Computed values

orthorhombic bismuth metasilicate (space group Cmc2$_{1}$), spin-paired calculation | r2SCAN meta-GGA | V/N 14.0 Å^3/atom
InSb2Te4 (space group R-3m) | r2SCAN+rVV10 | V/N 31.9 Å^3/atom
LiNpRh$_{2}$ (space group Fm$\bar{3}$m) | r2SCAN meta-GGA | V/N 16.4 Å^3/atom
GeO$_{5}$Sr$_{3}$ (space group I4cm) | r2SCAN+rVV10 | V/N 14.6 Å^3/atom
CdO$_{3}$Zn$_{2}$ (space group Cc) | HSE06 hybrid DFT | V/N 13.2 Å^3/atom
Ba$_{2}$Li$_{3}$N$_{4}$Ta (space group C2/c) | r2SCAN meta-GGA | V/N 15.4 Å^3/atom
B2 ScZn (space group Pm-3m) | DFT (PBEsol) | V/N 18.0 Å^3/atom; vs experiment: volume = 18.80 Å³/atom (diffraction)
Sn(OH)Cl (space group C2/m) | r2SCAN+rVV10 | V/N 17.1 Å^3/atom
Ba$_{2}$CaO$_{15}$Sr$_{2}$Ti$_{5}$ (space group Amm2) | HSE06 hybrid DFT | V/N 12.2 Å^3/atom
Zr3NbC4 (space group Cmmm) | r2SCAN meta-GGA | V/N 12.6 Å^3/atom
orthorhombic perovskite O$_{3}$VYb | r2SCAN meta-GGA | V/N 10.9 Å^3/atom; vs experiment: volume = 10.99 Å³/atom (diffraction)
tetragonal strontium stannate (space group I4/mcm) | HSE06 hybrid DFT | V/N 13.2 Å^3/atom; vs experiment: SrSnO3 (Pnma): volume = 13.13 Å³/atom (diffraction)
ordered Mg$_{0.125}$Cd$_{0.875}$Se (space group F$\bar{4}$3m) | r2SCAN+rVV10 | V/N 28.1 Å^3/atom
L12 Pt$_{3}$Y | DFT (PBEsol) | V/N 16.8 Å^3/atom; vs experiment: volume = 16.84 Å³/atom (diffraction)
LuOPZn (space group R$\bar{3}$m) | r2SCAN meta-GGA | V/N 15.8 Å^3/atom
BiGa$_{4}$Sb$_{3}$ (space group P$\bar{4}$3m) | r2SCAN+rVV10 | V/N 29.2 Å^3/atom